First-principles data

[MS0] MgPd3Ag2 [P-3m1, #164]: density of states N(E) averaged over approximately EF ± 0.2 eV = 0.204 states/eV per atom
[r2SCAN meta-GGA] Nb5Ni [Cmmm, #65], at a pressure of 20 GPa: density of states N(E) averaged over approximately EF ± 0.2 eV = 0.854 states/eV per atom
[BEEF-vdW] Ga4N2AsSb [Pmm2, #25]: density of states N(E) averaged over approximately EF ± 0.2 eV = 0.187 states/eV per atom
[DFT-LDA] Zr2SiAsTe2 [P-4m2, #115], +2.25% (001) biaxial strain (remark: doubtful: it relaxed to a cell whose proportions differ from the given one's by over 8%): density of states N(E) averaged over approximately EF ± 0.2 eV = 0.269 states/eV per atom, energy relative to the unstrained structure = 5.767 meV atom⁻¹, average in-plane stress (tensile positive) = -0.776 GPa
[r2SCAN meta-GGA] SrIrRhB2 [I-4m2, #119]: density of states N(E) averaged over approximately EF ± 0.2 eV = 0.121 states/eV per atom
[DFT-LDA] MnPt5 [Cmmm]: density of states N(E) averaged over approximately EF ± 0.2 eV = 1.148 states/eV per atom, spin polarization ratio near the Fermi energy = 24.26 %, maximum spin magnetic moment on a single atom = 3.576 Bohr magnetons
[DFT-LDA] Co3PdC [Pm-3m, #221]: density of states N(E) averaged over approximately EF ± 0.2 eV = 1.160 states/eV per atom, spin polarization ratio near the Fermi energy = -49.13 %, maximum spin magnetic moment on a single atom = 0.938 Bohr magnetons
[GGA-PBEsol] TaMoCN [Imm2, #44]: density of states N(E) averaged over approximately EF ± 0.2 eV = 0.066 states/eV per atom, VRH shear modulus G = 267.7 GPa, E_Hill = 645.8 GPa, Poisson's ratio (Voigt–Reuss–Hill average) = 0.206, longitudinal sound speed in the polycrystalline material = 7.742 km/s, polycrystalline transverse sound velocity = 4.711 km/s
[GGA-PBEsol] Au2PdSn [I-4m2, #119]: density of states N(E) averaged over approximately EF ± 0.2 eV = 0.456 states/eV per atom, mean Fermi velocity ⟨vF⟩ = 6.873 10⁵ m/s, VRH shear modulus G = 19.03 GPa, E_Hill = 54.70 GPa, elastic constant C11 = 159.4 GPa, elastic constant C12 = 139.5 GPa
[HSE06 hybrid DFT] YFe2SiP [I4mm, #107]: density of states N(E) averaged over approximately EF ± 0.2 eV = 0.304 states/eV per atom
[WC] Ba2AgO4 [I4/mmm, #139] (remark: doubtful: the average over energy may be far from the value at the Fermi level itself, and can even change the other way): density of states N(E) averaged over approximately EF ± 0.2 eV = 0.351 states/eV per atom
[r2SCAN+SOC] AlPt2Si2 [C2/m, #12]: density of states N(E) averaged over approximately EF ± 0.2 eV = 0.256 states/eV per atom
[r2SCAN meta-GGA] BaNiBr6 [R-3m, #166]: density of states N(E) averaged over approximately EF ± 0.2 eV = 0.291 states/eV per atom
[SG4] Rh4Ni [I4/m, #87], at a pressure of 10 GPa: density of states N(E) averaged over approximately EF ± 0.2 eV = 1.409 states/eV per atom
[rev-vdW-DF2] Ta2CdC [P63/mmc, #194]: density of states N(E) averaged over approximately EF ± 0.2 eV = 0.325 states/eV per atom
[HSE06 hybrid DFT] Cd2ScGe [P4/mmm, #123], in the Mg2ScGe lattice: density of states N(E) averaged over approximately EF ± 0.2 eV = 0.265 states/eV per atom
[DFT-LDA] Y2Cu2Sn [Cmmm, #65]: density of states N(E) averaged over approximately EF ± 0.2 eV = 0.700 states/eV per atom
[r2SCAN meta-GGA] SiAs [I4mm, #107]: density of states N(E) averaged over approximately EF ± 0.2 eV = 0.194 states/eV per atom, mean Fermi velocity ⟨vF⟩ = 15.69 10⁵ m/s, directionally averaged bare plasma frequency = 8.101 eV, intraband plasma frequency ωp (E ∥ ab) = 9.671 eV, intraband plasma frequency ωp (E ∥ c) = 3.133 eV, direction-averaged ρλ = 11.61 10⁻¹⁶ Ω m²
[r2SCAN meta-GGA] Ti3Mo2Zn [Cmmm, #65]: density of states N(E) averaged over approximately EF ± 0.2 eV = 0.850 states/eV per atom, directionally averaged bare plasma frequency = 4.711 eV, direction-averaged ρλ = 9.358 10⁻¹⁶ Ω m²
[HSE06 hybrid DFT] HfW2NbSi4 [Pmm2, #25]: density of states N(E) averaged over approximately EF ± 0.2 eV = 0.380 states/eV per atom
[HSE06 hybrid DFT] NiMoO3 [R-3, #148], -2% (0001) biaxial strain (remark: doubtful: the run may have ended in a false, metastable or unconverged electronic or spin state): density of states N(E) averaged over approximately EF ± 0.2 eV = 0.197 states/eV per atom, spin polarization ratio near the Fermi energy = 99.22 %, maximum spin magnetic moment on a single atom = 1.640 Bohr magnetons
[DFT-LDA] SnGe [R-3m, #166], +1% (0001) biaxial strain: density of states N(E) averaged over approximately EF ± 0.2 eV = 0.187 states/eV per atom, mean Fermi velocity ⟨vF⟩ = 5.150 10⁵ m/s
[r2SCAN+rVV10] NbTiB4 [P6/mmm, #191], in the ZrTiB4 lattice: density of states N(E) averaged over approximately EF ± 0.2 eV = 0.270 states/eV per atom, directionally averaged bare plasma frequency = 6.506 eV, intraband plasma frequency ωp (E ∥ ab) = 6.574 eV, intraband plasma frequency ωp (E ∥ c) = 6.367 eV, direction-averaged ρλ = 9.177 10⁻¹⁶ Ω m², in-plane ρλ product = 8.966 10⁻¹⁶ Ω m²
[optB88-vdW] Ca2YMg3 [P4/mmm, #123]: density of states N(E) averaged over approximately EF ± 0.2 eV = 1.046 states/eV per atom
[vdW-DF3-opt2] Zn3Ge [Pm-3m, #221]: density of states N(E) averaged over approximately EF ± 0.2 eV = 0.364 states/eV per atom
[SCAN] rock-salt TaC: density of states N(E) averaged over approximately EF ± 0.2 eV = 0.298 states/eV per atom, mean Fermi velocity ⟨vF⟩ = 10.01 10⁵ m/s, directionally averaged bare plasma frequency = 8.521 eV, direction-averaged ρλ = 6.892 10⁻¹⁶ Ω m² [expt.: plasma energy = 7.9 eV (fit to optical phase data)]
[HSEsol] LaGe2 [R-3m, #166]: density of states N(E) averaged over approximately EF ± 0.2 eV = 0.486 states/eV per atom, mean Fermi velocity ⟨vF⟩ = 5.548 10⁵ m/s
[LDA+SOC] Sn2TiTe6 [R-3, #148]: density of states N(E) averaged over approximately EF ± 0.2 eV = 0.674 states/eV per atom
[WC] NbAu3 [P63/mmc, #194]: density of states N(E) averaged over approximately EF ± 0.2 eV = 0.963 states/eV per atom
[GGA-PBEsol] CSi3 [Cmcm, #63]: density of states N(E) averaged over approximately EF ± 0.2 eV = 0.217 states/eV per atom
[optB88-vdW] Heusler FeCo2Ge: density of states N(E) averaged over approximately EF ± 0.2 eV = 1.354 states/eV per atom, mean Fermi velocity ⟨vF⟩ = 1.814 10⁵ m/s, spin polarization ratio near the Fermi energy = -71.01 %, maximum spin magnetic moment on a single atom = 2.843 Bohr magnetons
[N12] TiAlSi [P3212, #153]: density of states N(E) averaged over approximately EF ± 0.2 eV = 0.840 states/eV per atom